First-principles data

* In3GaAs4 in Amm2: r²SCAN+D3(BJ) (remark: doubtful: it includes the strain energy of another functional's geometry) mixing energy relative to InAs and GaAs in the P42/mnm structure 18.24 meV atom⁻¹
* nickel zinc arsenide Ni4ZnAs3 in P-6m2: SCAN+rVV10 (remark: doubtful: it includes the strain energy of another functional's geometry) formation energy from the elements -0.25 eV/atom
* K4Na2AsBi in P-6m2: DFT-HSE06 mean atomic volume 36.2 Å³ per atom
* Li2AgSbS4 in I-42m, on the lattice of Li2AgAsS4: DD-RSH-CAM calculated bandgap 3.22 eV
* intermetallic LiNbOsPb in F-43m: DFT (LDA) bulk modulus 176 GPa
* zinc germanium phosphide in P-4m2: DFT-HSE06 calculated E_g (direct) 1.182 eV; vs experiment: ZnGeP2 (chalcopyrite, I-42d): smallest direct gap 2.34 eV (298 K, at Gamma)
* sulfur in P3_221, +3.6% [1-100]/[11-20] shear strain: rVV10 ΔE vs. the undeformed cell 0.655 meV atom⁻¹, τ 0.243 GPa
* HgBe4SSe4 in R3m: HSE12s calculated E_g (direct) 1.614 eV, hole effective mass (harmonic mean over directions) 0.499 m0
* Pt7Ni2 in P-31m, +1.6% biaxial strain in the (11-20) plane: DFT-HSE06 D(E) averaged from about 0.2 eV below to about 0.2 eV above E_F 0.500 states/eV per atom, degree of spin polarisation around E_F -13.02 %, largest local spin magnetic moment μ_spin 1.498 μ_B, ΔE vs. the undeformed cell 7.640 meV atom⁻¹, mean in-plane normal stress in the tension-positive convention 5.333 GPa
* L10 NiFe in P4/mmm: TPSS D(E) averaged from about 0.2 eV below to about 0.2 eV above E_F 0.602 states/eV per atom, average Fermi velocity 4.755 10⁵ m/s, degree of spin polarisation around E_F -43.74 %, largest local spin magnetic moment μ_spin 2.636 μ_B; vs experiment: NiFe (alloy, Fm-3m): ordered moment 2.6 μB (for Fe, neutron diffuse scattering)
* intermetallic BaPdZn2 in R-3m, (0001) biaxial strain, ε = +1.2%: HSE12s+SOC mean atomic volume 25.4 Å³ per atom
* indium aluminum antimonide InAl3Sb4 in P-43m, pressurized to 1 GPa: DD-PBE0 calculated E_g (direct) 1.293 eV